Calculated properties

According to BEEF-vdW, HfCuGeSi [P4/nmm] has a DOS within ~0.4 eV of EF of 0.351 states/eV per atom. At the HSE06 level, La₂ZnGa₃Al₄ [P4̄m2] shows a DOS within ~0.4 eV of EF of 0.340 states/eV per atom. At the SevenNet-l3i5+D3(BJ) (machine-learned potential) level, As substituting for O (site 5 of 6) in Sr4Hf3TiO12 [P-1] (1 in 24) shows an energy of substitution of 7.80 eV. At the r²SCAN+D3(BJ) level, the neutral Ge self-interstitial in Ge₇Si₃C₄ [Cm] (42-atom cell, from the pure elements) shows a formation energy E_f of 2.14 eV. According to HLE17, UPb₂ (100) [Cmmm] (9.0 Å film) (remark: doubtful) has a DOS within ~0.2 eV of EF of 0.889 states/eV per atom, a spin polarization ratio near the Fermi energy of 8.26 % and a max. atomic spin moment ms of 2.819 Bohr magnetons. According to SCAN+rVV10, the (001) surface of SrPdSi [P213] (9.7 Å film) has an E_vac − EF of 3.33 eV. At the PBEsol level, Sn substituting for Co in Li2Co3NbO8 [P63mc] (1 in 6) shows a unit cell dimension a of 5.776 angstrom, a lattice parameter c of 9.359 angstrom, a mean distance between the dopant and its 6 nearest neighbours of 2.066 angstrom and a lattice volume change on a per-atom basis of 4.764 %. According to HSE06, In₃Se [R3̄m] (remark: doubtful: it includes the strain energy of another functional's geometry) has a ΔEf of -0.22 eV atom⁻¹. At the HSE06 level, a Bi substitutional on Cd (site 1 of 2) in CdHg₂Te₃ [Pm] (1 in 4) (remark: doubtful) shows an energy of substitution of 2.17 eV. According to rMS-RPBEl, Fe₂P (001) [Pnma] (12.9 Å film) has a DOS within ~0.2 eV of EF of 0.637 states/eV per atom, a spin polarization ratio near the Fermi energy of -1.61 % and a max. atomic spin moment ms of 2.524 Bohr magnetons. At the PBEsol level, a neutral Pt vacancy (site 5 of 5) in WPt₁₄Pd [P4/mmm] (32-atom cell, from the pure elements) shows a formation energy E_f of 1.33 eV. According to MACE-MPA-0 (machine-learned potential), CaYAgTe₃ [Cmcm] has a ΔEf of -1.18 eV atom⁻¹. At the PBEsol level, K₅AuP₂ (112̄0) [R3̄m] (8.3 Å film) shows an average nearest-neighbor distance ⟨dNN⟩ of 2.896 angstrom, a film thickness measured between the outermost atomic centers of 6.360 angstrom and a minimum interatomic distance of 2.369 angstrom. At the GAM level, a neutral Y vacancy in YMnRuC₂ [I4̄m2] (25-atom cell, from the pure elements) (remark: doubtful: it includes the strain energy of another functional's geometry) shows a formation energy E_f of 1.81 eV. According to HSE06, ZnWN2 [P63/mmc] has a unit cell dimension a of 2.895 angstrom, a lattice parameter c of 10.76 angstrom, a ρ of 11.79 g/cc, an average nearest-neighbor distance ⟨dNN⟩ of 2.127 angstrom and a minimum interatomic distance of 2.109 angstrom. According to MACE-MPA-0 (machine-learned potential), KAgReCl₆ [P312] has a volume per atom of 30.7 Å³/atom. According to PBEsol, Sr₅Ga₂Al₃Sn [P6̄m2] has a DOS within ~0.4 eV of EF of 0.384 states/eV per atom. According to rVV10, a nanosheet of La₂SeSTe₄ [Amm2] (1 layer) has a ΔEf of -1.22 eV atom⁻¹. At the r2SCAN level, a neutral As vacancy in Y₄GaAsS₂ [P2/m] (32-atom cell, from the pure elements) shows a formation energy E_f of 3.88 eV. At the HSE03 level, CdSn₄Te₅ [I4/mmm] shows a DOS within ~0.4 eV of EF of 0.087 states/eV per atom. At the r2SCAN level, a Pt substitutional on Si in C-type Lu₂Si₂O₇ (1 in 6) shows a theoretical widest band gap in the vicinity of the Fermi level of 1.367 eV and a theoretical occupied-unoccupied gap of 1.367 eV. In experiments on undoped Lu2Si2O7 (C2/m), the optical gap is 7.15 eV (10 K, exciton peak in synchrotron VUV luminescence excitation). At the HISS+SOC level, BiF₃ (001) [Cmcm] (10.9 Å film) shows an electron affinity of 3.94 eV. At the PBEsol level, neutral Ti on the Mo site (next to 6 Mo and 2 Ti) in TiMo₃ [Cmmm] (36-atom cell, Mo-rich) shows a formation energy E_f of 0.11 eV. According to PBEsol+U, LiVPO5 [Pnma] has a max. atomic spin moment ms of 1.032 Bohr magnetons.